Computed values

ScSn₂SbSe₅ (space group No. 156) was studied in PET-OMat-S (machine-learned potential) (remark: doubtful: it includes the strain energy of another functional's geometry), where its E_f equals -0.70 eV per atom.

cubic BaNbO₃ was studied in GGA-PBE, where its DOS within ~0.4 eV of EF equals 0.260 states/eV per atom, its G_VRH equals 88.85 GPa, its VRH Young's modulus equals 226.9 GPa, its C11 equals 312.5 GPa, its C12 equals 97.97 GPa and its C44 equals 78.33 GPa.

A film, in (001) orientation, of zirconium carbide (about 12 Å thick, with Nb for the outermost Zr) was studied in GGA-PBEsol, where its DOS within ~0.2 eV of EF equals 0.182 states/eV per atom.

Within DFT-LDA, In_Sn (site 3 of 3) in Ge₅Sn₃ (space group No. 156) (8.33% In) is found to have a computed electronic gap between occupied and empty levels of 0.000 eV.

Within GGA-PBE, BaZnBO3F (space group P-6) is found to have an a-axis length of 5.111 Å and a lattice parameter c of 4.355 Å. When it is measured, a = 5.066 Å.

A (010)-oriented surface of monoclinic cobalt diarsenide (5.8 Å film) was studied in GGA-PBEsol, where its electron affinity (EA) equals 4.69 eV.

Within GGA-PBEsol, a (0001)-oriented surface of HfNi₃ (space group No. 194) (12.9 Å film) (remark: doubtful) is found to have a DOS within ~0.2 eV of EF of 0.370 states/eV per atom.

A (010)-oriented surface of IrNiGeSi (space group No. 26) (5.9 Å film) was studied in GGA-PBEsol (remark: doubtful), where its work function Φ equals 4.93 eV.